compound & symmetry & experiment & theory & atomic volume [Å3/atom] \\
\hline
Sn6Mn6Lu & No. 191 & - & DFT-r2SCAN & 19 \\
C13H11N3O3S & No. 5 & - & r²SCAN+rVV10 & 10 \\
CoAgCsCl4 & No. 11 & - & r²SCAN+U+rVV10 & 27 \\
C7H7Cl2NO2S & P-1 & volume 11.86 Å³/atom (299 K, diffraction) & r²SCAN+rVV10 & 11 \\
NiRaH4 & No. 63 & - & DFT-r2SCAN & 12 \\
Mg2Hg & Pnma & volume 21.05 Å³/atom (diffraction) & DFT-r2SCAN & 21 \\
ScAu5Zn6 & Immm & - & DFT-r2SCAN & 16 \\
U3Pa3LiS8 & No. 166 & - & DFT-r2SCAN & 23 \\
SnAlCaH & No. 156 & - & DFT-r2SCAN & 21 \\
GaCuTa & No. 38 & - & DFT-r2SCAN & 14 \\
PuFr3F7 & No. 8 & - & r²SCAN+U & 25 \\
Na2MgZrTe4 & P2/m & - & r²SCAN+rVV10 & 29 \\